Simulation summary

UAsTe (space group P4/nmm)
functional: MS0
volume: 24.8 Å³ per atom
lab value: volume = 25.36 Å³/atom (diffraction)

ScAgSe$_2$ (space group P$\bar{3}$m1)
functional: PET-OMat-S (machine-learned potential)
volume: 22.1 Å³ per atom

Cu$_3$Se$_2$ (space group R32), +2.4% (0001) biaxial strain
functional: DFT (PBEsol)
volume: 16.5 Å³ per atom
lab value: unstrained Cu3Se2 (P-421m): volume = 17.56 Å³/atom (diffraction)

NpAl$_3$ (space group Pm$\bar{3}$m), ε_[110] = +3%, uniaxial
functional: SCAN+rVV10
remark: not the ground state
volume: 18.9 Å³ per atom